First-principles data

orthorhombic RuTiBa4O8 (Cmmm, #65), -0.5% uniaxial strain along [010]
functional: r²SCAN
magnetic moment: 0.1 μB/atom

L12 AgPt3, +2.25% uniaxial strain along [111]
functional: LDA
density of states within about 0.2 eV of the Fermi level: 0.957 states/eV per atom
mean Fermi velocity: 4.063 10⁵ m/s

monoclinic V2Ni2O7 (C2/c, #15), on the lattice of Zn2V2O7
functional: HSE06
largest spin moment on one atom: 1.739 μB

trigonal Ti3C2 (P-3m1, #164)
functional: r²SCAN
bulk modulus: 164 GPa

monoclinic PtPd2Y3Li3Si3 (Cc, #9)
functional: PET-OMAD-S (machine-learned potential)
formation energy: -0.8 eV/atom

rock-salt HgO (Fm-3m, #225)
functional: HSE06
density of states within about 0.2 eV of the Fermi level: 0.262 states/eV per atom
mean Fermi velocity: 3.287 10⁵ m/s

tetragonal Na2H4InO4Br (P4/nmm, #129)
functional: PBEsol
remark: doubtful
hole mass (harmonic mean over directions): 7.292 m_e

rhombohedral C3H12GaN (R3m, #160), at 4 GPa
functional: HSE06+D3
volume: 8 Å³/atom
lab value: C3H12GaN (R3m) at ambient pressure: volume = 9.78 Å³/atom (150 K, diffraction)

monoclinic KrF3 (P21/c, #14), at 1 GPa
functional: r2SCAN+D4
computed smallest direct gap: 3.051 eV

monoclinic Pd3Ni3Co2 (P2/m, #10)
functional: BEEF-vdW
density of states within about 0.2 eV of the Fermi level: 1.124 states/eV per atom
spin polarisation near the Fermi level: -73.36 %
largest spin moment on one atom: 1.849 μB

tetragonal CuSr2O2Cl2 (I4/mmm, #139), +3% uniaxial strain along [110], other dimensions held
functional: r²SCAN
mean distance to the nearest neighbour: 2.432 Å
shortest distance from Cu to its first shell of neighbours: 2.011 Å
longest distance from Cu to its first shell of neighbours: 2.011 Å

hexagonal Hf4B2GeZn (P-6m2, #187)
functional: PET-MAD-S 1.6 (machine-learned potential)
volume: 17 Å³/atom

orthorhombic Pb2P2O5 (Immm, #71)
functional: r²SCAN
density: 5.271 g/cm³
mean distance to the nearest neighbour: 1.828 Å
lattice constant a: 4.063 Å
lattice constant b: 5.633 Å
lattice constant c: 15.31 Å
mean distance from the P site to its 3 nearest neighbours: 1.655 Å

orthorhombic NiVSi (Pnma, #62), +2.4% uniaxial strain along [001], other dimensions held
functional: PBEsol
density of states within about 0.4 eV of the Fermi level: 0.813 states/eV per atom
energy relative to the unstrained cell: 6.978 meV/atom
uniaxial stress, positive in tension: 7.748 GPa

cubic Ag3CrTe4 (P-43m, #215)
functional: r²SCAN
volume: 34 Å³/atom

A15 AuNb3, +1.5% uniaxial strain along [001]
functional: PBEsol
volume: 17 Å³/atom
lab value: unstrained AuNb3 (Pm-3n): volume = 17.66 Å³/atom (diffraction)

In3S4 (Cmmm), on the lattice of Sc3S4
functional: PBEsol
density of states within about 0.2 eV of the Fermi level: 0.128 states/eV per atom
shear modulus (Hill average): 48.43 GPa
Young's modulus (Hill average): 126.7 GPa
Poisson's ratio (Hill average): 0.308
longitudinal speed of sound in a polycrystal: 5.465 km/s
transverse speed of sound in a polycrystal: 2.879 km/s

MgCdHg4S6 (Cm), +1.6% uniaxial strain along [100]
functional: PBEsol
hole mass (harmonic mean over directions): 0.158 m_e
energy relative to the unstrained cell: 0.893 meV/atom
uniaxial stress, positive in tension: 0.762 GPa

rhombohedral Al2ZnC (R-3m, #166)
functional: RPA@r2SCAN
formation energy: 0.0 eV/atom

monoclinic NiCoC2 (Pm, #6)
functional: PET-OMat-S (machine-learned potential)
formation energy: 0.6 eV/atom

hexagonal ZnCaSSe (P63mc, #186)
functional: r²SCAN
volume: 27 Å³/atom

cubic Pd2La (Fd-3m, #227)
functional: LDA
computed band gap: 0.0 eV

orthorhombic ZnMn3Ca4 (Pmm2, #25), at 3 GPa
functional: PBEsol+DMFT
computed band gap: 0.0 eV

tetragonal NiRh6Co (I4/mmm, #139)
functional: HSE06
computed band gap: 0.0 eV